Calculated properties

DFT-HSE06 gives LaInOSe₂ (No. 39) a formation enthalpy of -1.95 eV atom⁻¹.
DFT-PBEsol gives YZrZnCd (No. 139) a formation enthalpy of -0.23 eV atom⁻¹.
DFT-r2SCAN gives Ca₂MgSi₃ (No. 166) a formation enthalpy of -0.29 eV atom⁻¹.
DFT-PBEsol predicts that ordered Mg₀.₂₅Hg₀.₇₅S (No. 121) has a formation enthalpy of -0.48 eV atom⁻¹.
DFT-r2SCAN gives BeCd3Se4 (P-43m) a formation enthalpy of -0.77 eV atom⁻¹.
DFT-r2SCAN predicts that GaGe₂Sb (No. 122) has a formation enthalpy of -0.01 eV atom⁻¹.
DFT-HSE06 predicts that RbBiIn2I6 (R3) has a formation enthalpy of -0.80 eV atom⁻¹.
vdW-DF3-opt2 predicts that AgGaSTe (No. 24) has a formation enthalpy of -0.36 eV atom⁻¹.
MACE-MPA-0 (machine-learned potential) gives Ba2Hg (I4/mmm) a formation enthalpy of -0.38 eV atom⁻¹.
AM05 gives NbAu2Zn3 (P4/mmm) a formation enthalpy of -0.17 eV atom⁻¹.
DFT (LDA) gives Ti3AlB (Pm-3m) a formation enthalpy of -0.41 eV atom⁻¹.
PET-OMat-S (machine-learned potential) predicts that SrAsH (No. 11) has a formation enthalpy of -0.72 eV atom⁻¹.
DFT (LDA) predicts that PdSb₂ (No. 58) (remark: doubtful: it includes the strain energy of another functional's geometry) has a formation enthalpy of -0.35 eV atom⁻¹.
AM05 predicts that TaMoSi (No. 46) (remark: doubtful: it includes the strain energy of another functional's geometry) has a formation enthalpy of -0.52 eV atom⁻¹.
PET-OMAD-S (machine-learned potential) predicts that GaP has a formation enthalpy of -0.40 eV atom⁻¹. In the lab, it shows a formation enthalpy of -103.2 kJ/mol, or -0.5348 eV/atom (298 K, tin solution calorimetry).
DFT-r2SCAN predicts that Y2CuSn (P4/mmm) has a formation enthalpy of -0.46 eV atom⁻¹.
DFT (LDA) gives HfSe₂ (No. 70) (remark: doubtful: it includes the strain energy of another functional's geometry) a formation enthalpy of -1.27 eV atom⁻¹.
revTPSS predicts that VRuO₄ (No. 65) (remark: doubtful: it includes the strain energy of another functional's geometry) has a formation enthalpy of -1.61 eV atom⁻¹.
DFT (LDA) gives CrV₂ScN (No. 123) (remark: doubtful: it includes the strain energy of another functional's geometry) a formation enthalpy of -0.54 eV atom⁻¹.
PET-MAD-S 1.6 (machine-learned potential) gives Ga₇P₂As₂Sb₃ (No. 119) a formation enthalpy of -0.33 eV atom⁻¹.
vdW-DF2 predicts that AgAlSe₂ (No. 84) has a formation enthalpy of -0.65 eV atom⁻¹.
RPA@r²SCAN predicts that MgSiN₂ (No. 160) has a formation enthalpy of -0.95 eV atom⁻¹.
DFT-r2SCAN predicts that Sn2Pb2CGe3 (Pmm2) has a formation enthalpy of 0.50 eV atom⁻¹.
PET-MAD-S 1.6 (machine-learned potential) gives ordered Mg₀.₅Zn₀.₅RuGa (No. 164) a formation enthalpy of -0.25 eV atom⁻¹.